Crystal  Symmetry  Case  Method  Result  lab value
Ni<sub>3</sub>PdSiGe<sub>3</sub>  Pm, No. 6  -  DFT (LDA)  a 5.330 angstrom; length of lattice vector b 3.413 angstrom; lattice parameter c 5.809 angstrom; density ρ 8.306 g/cm^3; ⟨d<sub>NN</sub>⟩ 2.328 angstrom; β (conventional cell) 90.47 deg  -
Cd<sub>2</sub>Hf<sub>3</sub>Ca<sub>3</sub>C<sub>2</sub>  P-4m2, No. 115  -3% biaxial strain parallel to (001)  DFT-r2SCAN  a 4.533 angstrom; lattice parameter c 9.966 angstrom; density ρ 7.334 g/cm^3; ⟨d<sub>NN</sub>⟩ 2.487 angstrom; shortest bond length from C to its first coordination sphere 2.177 angstrom; d<sub>max</sub> from C to its first coordination shell 2.806 angstrom  -
GeBi<sub>2</sub>Te<sub>4</sub>  -  atomically thin sheet  DFT-PBE  a 4.368 angstrom; ⟨d<sub>NN</sub>⟩ 3.048 angstrom; vertical height h between the lowest and highest atoms 11.05 angstrom  -
copper monoxide  P6<sub>3</sub>/mmc, No. 194  -  PBE+D3(BJ)  a 3.205 angstrom; density ρ 5.242 g/cm^3; ⟨d<sub>NN</sub>⟩ 1.851 angstrom; shortest bond length from O to its first coordination sphere 1.850 angstrom; d<sub>max</sub> from O to its first coordination shell 1.851 angstrom  CuO (tenorite, C2/c): density = 6.5 g/cm³
HfZr4CN4  R3m  -3% biaxial strain in the (0001) plane  DFT-PBE  a 3.164 angstrom; lattice parameter c 40.80 angstrom; density ρ 8.611 g/cm^3; ⟨d<sub>NN</sub>⟩ 2.257 angstrom; shortest bond length from Hf to its first coordination sphere 2.231 angstrom; d<sub>max</sub> from Hf to its first coordination shell 2.235 angstrom  -
AlGa3Sb4  P-43m  +1.2% uniaxial strain along [111]  DFT-PBE  a 6.236 angstrom; density ρ 4.952 g/cm^3; ⟨d<sub>NN</sub>⟩ 2.697 angstrom; shortest bond length from Sb to its first coordination sphere 2.696 angstrom; d<sub>max</sub> from Sb to its first coordination shell 2.713 angstrom; mean ε<sub>trans</sub> -0.176 %  -
Be2RuPt  P4/mmm, tetragonal  -  DFT-PBEsol  a 2.772 angstrom; lattice parameter c 5.619 angstrom; density ρ 12.08 g/cm^3; ⟨d<sub>NN</sub>⟩ 2.398 angstrom; shortest bond length from Ru to its first coordination sphere 2.384 angstrom; d<sub>max</sub> from Ru to its first coordination shell 2.384 angstrom  -
K6 Se4 Zn1  P6_3mc  under an applied pressure of 1.5 GPa  DFT-r2SCAN  a 10.05 angstrom; lattice parameter c 7.647 angstrom; density ρ 3.060 g/cm^3; ⟨d<sub>NN</sub>⟩ 2.889 angstrom; shortest bond length from Se to its first coordination sphere 2.501 angstrom; d<sub>max</sub> from Se to its first coordination shell 2.512 angstrom  -
diopside (CaMgSi2O6)  C2/c  -0.75% uniaxial strain along [010]  DFT-PBE  a 9.914 angstrom; length of lattice vector b 8.959 angstrom; lattice parameter c 5.338 angstrom; density ρ 3.163 g/cm^3; ⟨d<sub>NN</sub>⟩ 1.744 angstrom; shortest bond length from Ca to its first coordination sphere 2.348 angstrom  CaMgSi2O6 (C2/c): a = 9.743, b = 8.923, c = 5.251 Å (on the paper's own axes); unstrained CaMgSi2O6 (diopside, monoclinic, C2/c): density = 3.25 g/cm³
NbTi<sub>2</sub>Zr<sub>2</sub>N<sub>5</sub>  Immm, No. 71  -  DFT-r2SCAN  a 3.126 angstrom; length of lattice vector b 4.441 angstrom; lattice parameter c 15.63 angstrom; density ρ 6.751 g/cm^3; ⟨d<sub>NN</sub>⟩ 2.186 angstrom; shortest bond length from Zr to its first coordination sphere 2.212 angstrom  -
thallium manganese trifluoride  Pm-3m, No. 221  -  DFT-r2SCAN  a 4.229 angstrom; density ρ 6.943 g/cm^3; ⟨d<sub>NN</sub>⟩ 2.290 angstrom; shortest bond length from Tl to its first coordination sphere 2.991 angstrom; d<sub>max</sub> from Tl to its first coordination shell 2.991 angstrom  a = 4.26 Å, density = 6.79 g/cm³ (cubic perovskite)
Mn<sub>2</sub>Cu<sub>2</sub>OF<sub>6</sub>  Fd-3m, No. 227  -  PBE+U  a 10.33 angstrom  -
Hf<sub>2</sub>Ti<sub>3</sub>C<sub>2</sub>N<sub>3</sub>  Cm, No. 8  -3% biaxial strain parallel to (010)  DFT-PBEsol  a 9.913 angstrom; length of lattice vector b 3.145 angstrom; lattice parameter c 7.356 angstrom; density ρ 9.378 g/cm^3; ⟨d<sub>NN</sub>⟩ 2.116 angstrom; shortest bond length from N to its first coordination sphere 2.101 angstrom  -
Ni<sub>3</sub>CoHf<sub>6</sub>Si<sub>6</sub>  Cm, No. 8  +1.5% biaxial strain parallel to (001)  DFT-PBEsol  a 9.929 angstrom; length of lattice vector b 3.859 angstrom; lattice parameter c 12.64 angstrom; density ρ 10.11 g/cm^3; ⟨d<sub>NN</sub>⟩ 2.445 angstrom; shortest bond length from Si to its first coordination sphere 2.265 angstrom  -
Zn<sub>2</sub>NaBO<sub>3</sub>F<sub>2</sub>  R32, No. 155  under 5 GPa pressure  DFT-r2SCAN  a 4.789 angstrom; lattice parameter c 15.38 angstrom; density ρ 4.088 g/cm^3; ⟨d<sub>NN</sub>⟩ 1.746 angstrom; shortest distance between zinc and a neighbouring atom 1.863 angstrom  -
TaNb2CN2  Imm2  -1% biaxial strain in the (010) plane  DFT-PBE  a 3.098 angstrom; length of lattice vector b 4.425 angstrom; lattice parameter c 9.521 angstrom; density ρ 10.35 g/cm^3; ⟨d<sub>NN</sub>⟩ 2.174 angstrom; shortest bond length from N to its first coordination sphere 2.214 angstrom  -